According to DFT (PBE), CaMgPt6O8 (Pm-3, no. 200) ((110) biaxial strain, ε = +2%) has a V/N of 12.5 Å^3/atom. According to EAM (force field), L10 FePd (P4/mmm) has a bulk modulus K of 175 GPa. According to DFT (r2SCAN), SrTiO3 (P4mm, no. 99) ((001)-plane biaxial strain: +1.6%, cell clamped out of plane) (remark: without LO-TO splitting) has a top zone-centre optical mode of 536 cm^-1. Experiment gives unstrained SrTiO3 (cubic perovskite, Pm-3m) a highest zone-centre phonon of 546 cm⁻¹ (earlier experimental reports). According to DFT (LDA), MgCd2ZnS4 (Pm, no. 6) ((001)-plane biaxial strain: +2.4%, cell clamped out of plane) has an average electron effective mass of 0.15 m0. According to AM05, InAlSb2 (Cm) has a computed electronic band gap of 0.00 eV. At the DFT (PBE) level, W2MoCrN4 (P3m1, no. 156) ((10-10) biaxial strain, ε = +1%) (remark: doubtful) shows a c lattice constant of 11.29 Å, a calculated density of 11.97 g/cc, a mean nearest-neighbour distance of 2.133 Å, a minimum first-shell distance around Cr of 2.054 Å, a longest Cr bond length in the first coordination shell of 2.166 Å and a strain component in the direction normal to (10-10) of -0.593 %. According to DFT (PBEsol), Pb3ZrTi2O9 (Pmm2, no. 25) ((001)-plane biaxial strain: +2%, cell clamped out of plane) has an E_strained − E_unstrained of 9.998 meV atom⁻¹ and a ⟨σ_∥⟩ (tension positive) of 5.698 GPa. According to DFT (PBEsol), La2NiTiO6 (Fm-3m, no. 225) (remark: not the ground state) has a calculated density of 6.874 g/cc, a mean nearest-neighbour distance of 2.083 Å, an a of 7.743 Å and a ⟨d⟩ from the Ni site to its 6 NNs of 1.957 Å. At the DFT (PBE) level, YInN2 (R-3m, no. 166) (cell parameters taken from ScInN2) shows a mean nearest-neighbour distance of 2.302 Å and a ⟨d⟩ from the Y site to its 6 NNs of 2.314 Å. According to r²SCANh, AgScF4 (P4/mmm, no. 123) (8 GPa) has a computed lowest direct bandgap of 3.868 eV. According to WC, TaNbMn4 (F-43m) (remark: doubtful: it includes the strain energy of another functional's geometry) has a ΔE_f of -0.22 eV per atom. According to Tersoff (force field), open-framework Si (Si24) has a wavenumber of the lowest-lying optical phonon at the Brillouin zone centre (negative if imaginary) of 60.57 cm^-1. At the DFT (PBEsol) level, BVSi2 (R3m) shows a computed electronic band gap of 0.00 eV. According to hybrid DFT (HSE06), AlCl3 (C2/m, no. 12) ((001) biaxial strain, ε = -0.75%) has a computed lowest direct bandgap of 6.663 eV. At the DFT (r2SCAN) level, InTe (C2/m) (remark: doubtful: it includes the strain energy of another functional's geometry) shows a ΔE_f of -0.40 eV per atom. When InTe (I4/mcm) is measured, the formation enthalpy is -17.2 kcal/mol (298 K). According to DFT (PBE), NbTi3O8 (C2/m, no. 12) ((001)-plane biaxial strain: +2.4%, cell clamped out of plane) has a largest on-site spin moment of 0.225 μB, an E_strained − E_unstrained of 17.20 meV atom⁻¹ and a ⟨σ_∥⟩ (tension positive) of 10.53 GPa.